{"compound": "Zr3Na2Cl8", "space_group": "R3m", "method": "PET-MAD-S 1.6 (machine-learned potential)", "lowest optical phonon at the zone centre (negative if imaginary) [cm⁻¹]": 83.34}
{"compound": "Al2Nb", "space_group": "I4/mmm", "method": "DFT (PBE)", "lowest optical phonon at the zone centre (negative if imaginary) [cm⁻¹]": 216.0}
{"compound": "ordered In0.5Al0.5P0.5Sb0.5", "space_group": "R3m", "method": "DFT-LDA", "lowest optical phonon at the zone centre (negative if imaginary) [cm⁻¹]": 52.07}
{"compound": "NbBiK2O6", "space_group": "Fm-3m", "system": "cell parameters taken from K2TaNbO6", "method": "DFT (PBE)", "lowest optical phonon at the zone centre (negative if imaginary) [cm⁻¹]": 36.13, "birefringence (extraordinary less ordinary index)": 0.000}
{"compound": "Al2NP", "space_group": "P3m1", "system": "biaxially strained by +1% in the (0001) plane, cell otherwise fixed", "method": "DFT-LDA", "lowest optical phonon at the zone centre (negative if imaginary) [cm⁻¹]": 149.3}
{"compound": "ordered Sn0.75Si1.25C", "space_group": "P3m1", "method": "PET-OMat-S (machine-learned potential)", "lowest optical phonon at the zone centre (negative if imaginary) [cm⁻¹]": 14.47}
{"compound": "AgLaO2", "space_group": "R-3m", "method": "PBE+D3(BJ)", "lowest optical phonon at the zone centre (negative if imaginary) [cm⁻¹]": 79.54}
{"compound": "NiCoRu2", "space_group": "P4/mmm", "method": "DFT-LDA", "remark": "doubtful", "lowest optical phonon at the zone centre (negative if imaginary) [cm⁻¹]": 157.3}
{"compound": "VTl3Se4", "space_group": "I-43m", "method": "DFT (PBE)", "lowest optical phonon at the zone centre (negative if imaginary) [cm⁻¹]": 28.38, "mean electronic relative permittivity": 8.660, "long-wavelength refractive index (mean over directions)": 2.943, "birefringence (extraordinary less ordinary index)": 0.000}
{"compound": "MoSeTe", "system": "sheet, +1.5% biaxial strain in its plane", "method": "PET-MAD-S 1.6 (machine-learned potential)", "lowest optical phonon at the zone centre (negative if imaginary) [cm⁻¹]": 128.3}
{"compound": "4H-SiC", "space_group": "P63mc", "system": "-4.5% biaxial strain in the (0001) plane, other dimensions held", "method": "DFT (PBEsol)", "lowest optical phonon at the zone centre (negative if imaginary) [cm⁻¹]": 185.2, "mean electronic relative permittivity": 7.080, "experimental value": "unstrained SiC (4-layer polytype, P63mc): electronic permittivity 6.56 (in the basal plane, long-wavelength limit of Cauchy fit to measured indices)"}
{"compound": "cubic rubidium lead triiodide", "method": "MS2", "lowest optical phonon at the zone centre (negative if imaginary) [cm⁻¹]": -26.34}
{"compound": "low quartz (silicon dioxide)", "system": "(0001) plane strained biaxially by +1%", "method": "BKS (force field)", "lowest optical phonon at the zone centre (negative if imaginary) [cm⁻¹]": 163.8}
{"compound": "ordered Sc0.6Ga0.4N", "space_group": "I4/mmm", "system": "cell parameters taken from Sc3In2N5", "method": "PET-OMAD-S (machine-learned potential)", "lowest optical phonon at the zone centre (negative if imaginary) [cm⁻¹]": -118.9}
{"compound": "Na3AsSe4", "space_group": "P-421c", "method": "PET-OMat-S (machine-learned potential)", "lowest optical phonon at the zone centre (negative if imaginary) [cm⁻¹]": 21.78}
{"compound": "ordered Sn0.375Si0.625", "space_group": "Pm", "method": "DFT (PBE)", "lowest optical phonon at the zone centre (negative if imaginary) [cm⁻¹]": 53.61}
{"compound": "ordered Al0.75Ga0.25N", "space_group": "Pm", "method": "PET-MAD-S 1.6 (machine-learned potential)", "lowest optical phonon at the zone centre (negative if imaginary) [cm⁻¹]": 180.1}
{"compound": "α-cobalt", "method": "PET-OMat-S (machine-learned potential)", "lowest optical phonon at the zone centre (negative if imaginary) [cm⁻¹]": 153.9}
{"compound": "ordered Ta0.5Nb0.5C", "space_group": "P3m1", "method": "PET-OMAD-S (machine-learned potential)", "lowest optical phonon at the zone centre (negative if imaginary) [cm⁻¹]": 67.71}
{"compound": "In5Sb4Bi", "space_group": "I-4m2", "method": "PET-OMAD-S (machine-learned potential)", "lowest optical phonon at the zone centre (negative if imaginary) [cm⁻¹]": 30.68}
{"compound": "ordered Ta0.5Nb0.5VO5", "space_group": "Pm", "method": "PET-OMAD-S (machine-learned potential)", "lowest optical phonon at the zone centre (negative if imaginary) [cm⁻¹]": 11.33}
{"compound": "MgSnN2", "space_group": "P3m1", "system": "at 4 GPa", "method": "DFT (PBEsol)", "lowest optical phonon at the zone centre (negative if imaginary) [cm⁻¹]": 121.9}
{"compound": "lead(II) sulfate (PbSO4)", "space_group": "Pmn21", "method": "SevenNet-l3i5 (machine-learned potential)", "lowest optical phonon at the zone centre (negative if imaginary) [cm⁻¹]": 33.81}
{"compound": "MoSTe", "space_group": "R3m", "system": "-2.4% biaxial strain in the (0001) plane", "method": "r2SCAN+D3(BJ)", "lowest optical phonon at the zone centre (negative if imaginary) [cm⁻¹]": 165.2}